Relaxed structures from a DFT study of interstitial Pd in Sb2Te3 (R-3m)

They can include metastable forms and reference structures, such as a clean host or a free molecule. Learned potentials proposed many of the starting structures, and made any amorphous part.

A periodic cell (PdSb20Te30), relaxed in DD-RSH-CAM:
51
Lattice="10.7161 -3.7122 0 -4.2864 2.4748 -10.3073 0 14.8487 0" pbc="T T T"
Te 0.015 9.9 -10.295
Te 2.146 13.616 -10.302
Sb 0.006 12.383 -8.357
Sb -2.129 16.1 -8.358
Sb 2.149 1.235 -8.325
Sb 6.436 1.211 -8.337
Sb 0.018 4.944 -8.338
Sb 4.295 4.918 -8.345
Sb -2.153 8.629 -8.341
Sb 2.14 8.679 -8.334
Sb 6.438 8.66 -8.326
Sb 4.301 12.37 -8.34
Te 2.12 11.151 -6.651
Te 4.277 -0.001 -6.634
Te -2.161 3.714 -6.637
Te 2.129 3.724 -6.632
Te 6.415 3.708 -6.638
Te -0.03 7.435 -6.642
Te 4.298 7.431 -6.603
Te 6.415 11.15 -6.615
Te -2.164 11.153 -6.619
Te -0.01 14.866 -6.649
Pd 6.435 8.66 -5.169
Te 6.446 -1.233 -3.675
Te 0.016 2.461 -3.679
Te 4.307 2.472 -3.675
Te 8.583 2.473 -3.675
Te 2.155 6.169 -3.661
Te 6.447 6.181 -3.692
Te 0.024 9.883 -3.66
Te 4.315 9.876 -3.688
Te 8.561 9.884 -3.71
Te 2.174 13.598 -3.67
Sb 8.565 -2.447 -1.973
Sb 2.127 1.242 -1.975
Sb 6.424 1.261 -1.975
Sb 4.275 4.936 -1.956
Sb -0.005 4.956 -1.981
Sb 8.557 4.952 -1.975
Sb 2.139 8.653 -1.955
Sb 6.425 8.664 -1.965
Sb 0.003 12.356 -1.978
Sb 4.296 12.403 -1.971
Te 0.009 -0.004 -0.003
Te 4.282 -0.003 0
Te 8.574 -0.002 -0.003
Te 2.149 3.713 -0.004
Te 6.423 3.715 -0.002
Te -0.001 7.421 -0.008
Te 8.574 7.423 -0.002
Te 2.13 11.134 -0.017

A periodic cell (PdSb20Te30, charge +4), relaxed in DD-RSH-CAM:
51
Lattice="10.7161 -3.7122 0 -4.2864 2.4748 -10.3073 0 14.8487 0" pbc="T T T"
Te -4.244 2.488 -10.294
Te -0.034 9.89 -10.285
Te 4.289 9.888 -10.297
Sb 2.244 1.32 -8.444
Sb -2.157 8.526 -8.404
Sb 4.203 12.395 -8.39
Sb 6.429 1.197 -8.288
Sb 0.017 4.926 -8.323
Sb 4.292 4.998 -8.253
Sb 2.122 8.653 -8.31
Sb 6.413 8.664 -8.294
Sb -2.132 16.103 -8.313
Sb 0.005 12.384 -8.25
Te 4.262 -0.002 -6.651
Te -2.179 3.731 -6.614
Te 2.125 3.708 -6.617
Te 6.434 3.697 -6.621
Te -0.032 7.418 -6.634
Te 4.25 7.454 -6.588
Te -2.14 10.973 -6.621
Te 2.134 11.151 -6.601
Te 6.302 11.197 -6.587
Te 0.114 14.923 -6.599
Pd -2.098 13.606 -6.121
Te 6.459 -1.242 -3.708
Te -0.025 2.45 -3.679
Te 4.295 2.491 -3.704
Te 8.602 2.475 -3.714
Te 2.17 6.176 -3.744
Te 6.453 6.186 -3.693
Te 0.043 9.898 -3.694
Te 4.314 9.89 -3.697
Te 2.156 13.58 -3.711
Te 8.508 9.916 -3.541
Sb 0.037 4.996 -2.07
Sb 2.152 1.214 -2.032
Sb 6.435 1.272 -2.026
Sb 4.298 4.941 -2
Sb 8.589 4.955 -1.981
Sb 6.35 8.601 -1.957
Sb 2.14 8.677 -2.024
Sb 4.314 12.411 -2.019
Sb 8.556 -2.387 -1.927
Sb 0.071 12.342 -1.918
Te 4.297 -0.01 -0.014
Te 8.601 0.067 -0.017
Te 2.152 3.667 -0.027
Te 6.434 3.714 -0.004
Te 10.696 3.709 -0.019
Te 2.119 11.126 -0.009
Te 6.379 11.134 0
